Pb2Cu(OH)2Cl3 (I41/acd): calculated and measured properties

Volume: calculated: r²SCAN+rVV10 17.77 Å³/atom | experiment: 18.17 Å³/atom (293 K, diffraction)